Crystal	Space group	System	experiment	Theory	Remark	Result
CuSrO₂	P4/mmm, tetragonal	keeping the CaCuO₂ lattice	-	r2SCAN	-	electronic density of states near the Fermi level (within about 0.2 eV) 0.169 states/eV per atom; Fermi velocity averaged over the Fermi surface 6.941 10⁵ m/s; maximum atom-resolved spin moment 0.000 μ_B
Ga₂Tl₂Se₃Te	R3m, rhombohedral	-	-	PET-OMat-S+D3(BJ) (machine-learned potential)	without LO-TO splitting	highest-frequency Γ mode without LO–TO splitting 275 cm-1
CuPdHfSi₂	I4̄m2, tetragonal	-	-	PBEsol	-	formation energy per atom -0.65 eV/atom
AlCdAuS₃	Cm, monoclinic	-	-	r2SCAN	doubtful	directionally averaged hole effective mass (harmonic mean) 0.395 m₀
Pb4Se3Te	R-3m	-	-	r2SCAN	-	formation energy per atom -0.63 eV/atom
ZnMnP₂O₇	C2, monoclinic	-	-	PBEsol	-	min. optical phonon freq. at Γ (imag. as negative) 88.19 cm-1
MgInZr₂	P4/mmm, tetragonal	-	-	PBEsol	-	V/N 21.5 Å3/atom
Cu2ZnBr4	P-42m	at 4.5 GPa	-	PET-OMAD-S (machine-learned potential)	-	min. optical phonon freq. at Γ (imag. as negative) 35.17 cm-1
Co₆MoTa	P4/mmm, tetragonal	-	-	r2SCAN	-	electronic density of states near the Fermi level (within about 0.2 eV) 0.842 states/eV per atom
AlAg₂Sr	R3m, rhombohedral	-	-	MACE-MPA-0 (machine-learned potential)	-	formation energy per atom -0.21 eV/atom
WFe₃V₄	Im3̄m, cubic	-	-	r2SCAN	doubtful	electronic density of states near the Fermi level (within about 0.4 eV) 0.726 states/eV per atom; spin polarisation near the Fermi level 25.67 %; highest Γ-point phonon frequency of the simulation cell 308.4 cm-1; maximum atom-resolved spin moment 2.515 μ_B; energy relative to the composition-weighted average of VW and VFe in their Pm3̄m forms 23.32 meV/atom
RbTaF6	Fm-3m	+1% uniaxial strain along [001]	-	SG4	-	min. optical phonon freq. at Γ (imag. as negative) 18.81 cm-1; orientationally averaged electronic relative permittivity εr,∞ 1.681; polarization-averaged long-wavelength refractive index 1.296; linear birefringence (e-ray index minus o-ray index) -0.002
Ga₃CuAs₂Te₂	P4̄m2, tetragonal	-	-	r2SCANh	-	calculated smallest direct gap 0.913 eV
InBi	P4/nmm	-	volume = 29.88 Å³/atom (diffraction)	LDA	-	V/N 28.6 Å3/atom
titanium trisulfide (TiS₃)	Cmcm, orthorhombic	(010) in-plane biaxial strain of +0.75%	TiS3 (P21/m): optical gap = 1.07 eV (at an unstated temperature, from the photocurrent's spectrum, on interconnected ribbons)	HSE06+D3(BJ)	-	calculated electronic band gap 0.96 eV
Au₂Ca₄AsP	P2/m, monoclinic	-	-	HISS	-	calculated smallest direct gap 0.730 eV; directionally averaged hole effective mass (harmonic mean) 0.410 m₀
AlBN₂	Pmn2₁, orthorhombic	(100) in-plane biaxial strain of +3%	-	PET-OMAD-S (machine-learned potential)	-	energy relative to the unstrained structure 26.45 meV/atom; average in-plane normal stress (+ tensile, − compressive) 16.87 GPa
LiNaBF₅	C2/c, monoclinic	-	-	r2SCAN+D3(BJ)	doubtful: it includes the strain energy of another functional's geometry	formation energy per atom -3.13 eV/atom
NaMgCuF6	P312	-	-	LDA	-	formation energy per atom -2.61 eV/atom
AlB₂N₃	I4̄m2, tetragonal	P = 3 GPa	-	PBE0-1/3	-	calculated smallest direct gap 6.513 eV
RbKAuSb	P21/m	-	-	r2SCAN	doubtful	orientationally averaged electronic relative permittivity εr,∞ 6.584; polarization-averaged long-wavelength refractive index 2.566
ZnCd2Se3	P3m1	-	-	Stillinger-Weber (force field)	-	V/N 25.9 Å3/atom
BeNaSb	P6̄m2, hexagonal	-	-	AM05	-	compression modulus 35 GPa
Cu₂As	Fm3̄m, cubic	keeping the Rh₂As lattice	-	WC	-	electronic density of states near the Fermi level (within about 0.2 eV) 0.399 states/eV per atom; Fermi velocity averaged over the Fermi surface 7.849 10⁵ m/s